Computed values

* NbWCN [I-4m2], cell parameters taken from WCrCN: DFT (PBEsol) avg. NN distance rNN 2.102 angstrom, ⟨d⟩ from the Nb site to its 6 NNs 2.114 angstrom
* Ni3FeLi2O8 [R-3m], uniaxially strained by -1.5% along [0001]: DFT (PBEsol) (remark: doubtful) cell parameter a 5.688 angstrom, cell parameter along the c axis 13.57 angstrom, theoretical density 4.897 g/cc, avg. NN distance rNN 1.887 angstrom, d_min(Li–first shell) 1.909 angstrom, longest Li–neighbour distance in the first coordination sphere 1.929 angstrom
* cotunnite-type thoria: DFT (PBEsol) (remark: without LO-TO splitting) highest optical phonon frequency at Γ 595 cm-1; vs experiment: ThO2 (Fm-3m): highest zone-centre phonon = 466 cm⁻¹ (by Raman spectroscopy, on a single crystal)
* ordered AlP0.5As0.5 [P3m1], [0001]–[1-100] shear strain: +1.2%: PBEsol+D3(BJ)-ATM (remark: doubtful) CBM effective mass 0.35 m₀
* calcite-type iron borate [R-3c]: DFT (PBEsol) cell parameter a 4.615 angstrom, cell parameter along the c axis 14.37 angstrom, theoretical density 4.311 g/cc, avg. NN distance rNN 1.509 angstrom; vs experiment: a = 4.626, c = 14.493 Å (rhombohedral calcite structure, single crystal), density = 4.28 g/cm³ (trigonal, 298 K, X-ray density)
* WRb4S4 [P-43m]: PET-OMat-S (machine-learned potential) G_VRH 6.02 GPa, Hill Young's modulus EH 15.07 GPa, elastic stiffness constant C11 17.54 GPa, elastic stiffness constant C12 6.40 GPa, elastic stiffness constant C44 6.34 GPa, isotropic Poisson ratio (VRH) 0.252
* ScSrB4C4 [P4/m], uniaxially strained by -3% along [110], zero transverse strain: DFT (PBEsol) avg. NN distance rNN 1.726 angstrom, d_min(Sc–first shell) 2.611 angstrom, longest Sc–neighbour distance in the first coordination sphere 2.729 angstrom
* Hg3Zn3S3TeSe2 [P31m]: AM05 enthalpy of formation -0.47 eV per atom
* Ti2LaKO6 [Pmm2]: DFT (PBEsol) cell parameter a 3.886 angstrom, unit-cell edge length b 7.804 angstrom, cell parameter along the c axis 3.887 angstrom, theoretical density 5.208 g/cc, avg. NN distance rNN 2.088 angstrom, d_min(O–first shell) 1.903 angstrom
* lanthanum scandate (LaScO3) [R-3c], under an applied pressure of 6 GPa: DFT (PBEsol) cell volume per atom 12.6 Å³ per atom; vs experiment: LaScO3 (Pnma) at ambient pressure: volume = 13.31 Å³/atom (diffraction)
* vanadium dioxide (VO2) [I4/m], under an applied pressure of 15 GPa: DFT (PBEsol) net magnetic moment μ 0.33 μB/atom
* W2F5 [C2/c], cell parameters taken from Cr2F5: r2SCAN meta-GGA (remark: doubtful: a missing or small moment may come from starting with too little spin, or none) average DOS within approximately ±0.4 eV of the Fermi level 0.827 states/eV per atom
* Pt2In3 [P-3m1]: PW91 cell volume per atom 20.9 Å³ per atom
* half-Heusler BiMgLi [F-43m]: DFT-LDA enthalpy of formation -0.48 eV per atom
* ordered GaP0.25As0.5Sb0.25 [I-42m], cell parameters taken from In4PAs2Sb: DFT (PBE) (remark: without LO-TO splitting) highest optical phonon frequency at Γ 241 cm-1
* Sr2CaV2O7 [I4/mmm]: PBE+U net magnetic moment μ 0.00 μB/atom
* ordered W0.5Mo0.5Se0.75Te1.25 [Pm], (001) biaxial strain, ε = +1.5%: PBE+D3(BJ) average DOS within approximately ±0.4 eV of the Fermi level 0.320 states/eV per atom, elastic strain energy 5.709 meV atom⁻¹, ⟨σ∥⟩ (tension positive) 2.579 GPa
* CoMgNa2F7 [Imma]: PBE+U enthalpy of formation -2.98 eV per atom
* β-lead(II) fluoride, under an applied pressure of 2.5 GPa: PBE0@PBE theoretical lowest direct band-gap energy E_dir 6.565 eV; vs experiment: PbF2 (CaF2 type, Fm-3m) at ambient pressure: band gap = 5.0 eV (approximate)
* Mo [Im-3m], +0.8% biaxial strain in the (001) plane: DFT (PBEsol) cell volume per atom 15.5 Å³ per atom; vs experiment: unstrained Mo (Im-3m): volume = 15.59 Å³/atom (diffraction)
* GaCu2N2I [I-4m2], cell parameters taken from Cu2AlN2I: BLYP theoretical VBM–CBM gap 0.00 eV
* ordered Na0.5Li0.5BiF6 [R-3m]: DFT (PBE) (remark: doubtful) enthalpy of formation -2.16 eV per atom
* La3Co4Pt2Ge6 [P4mm]: DFT (PBE) net magnetic moment μ 0.09 μB/atom
* ordered CdTe0.75Se0.25 [P-43m], (111) biaxial strain, ε = -1.5%: DFT-LDA cell parameter a 6.289 angstrom, theoretical density 6.087 g/cc, avg. NN distance rNN 2.674 angstrom, d_min(Se–first shell) 2.627 angstrom, longest Se–neighbour distance in the first coordination sphere 2.628 angstrom, relative change in the (111) interplanar spacing 1.341 %
* ordered Ge0.625Si0.375 [P3m1], uniaxially strained by -0.8% along [1-100]: DFT (PBE) theoretical VBM–CBM gap 0.28 eV
* Cu4NbTi [Amm2], (001) biaxial strain, ε = +1%: LDA (VWN) theoretical VBM–CBM gap 0.00 eV
* AuNaTe4 [P2/c]: DFT (PBE) hole effective mass mh* harmonically averaged over directions 0.582 m₀
* Al2V3N [P4132], (001) biaxial strain, ε = +2%: MACE-MPA-0 (machine-learned potential) elastic strain energy 11.47 meV atom⁻¹, ⟨σ∥⟩ (tension positive) 7.320 GPa
* OsPAs [Pmn21]: DFT (PBE) (remark: doubtful) static εr 32.2
* Cu2Au3Pd2Si3 [P2/m]: DFT (PBEsol) (remark: doubtful) average DOS within approximately ±0.2 eV of the Fermi level 0.303 states/eV per atom
* w-boron nitride [P63mc]: DFT (PBEsol) frequency of the lowest Γ-point optical mode (negative values denote imaginary frequencies) 468.6 cm-1
* ordered ZnS0.5Se0.5 [P3m1]: DFT (PBEsol) elastic stiffness constant C33 136.9 GPa, elastic stiffness constant C44 25.52 GPa, isotropic Poisson ratio (VRH) 0.312, aggregate compressional wave velocity VP 4.818 km s⁻¹, shear sound speed (polycrystalline) 2.519 km s⁻¹, Debye temperature derived from elastic moduli 305.1 K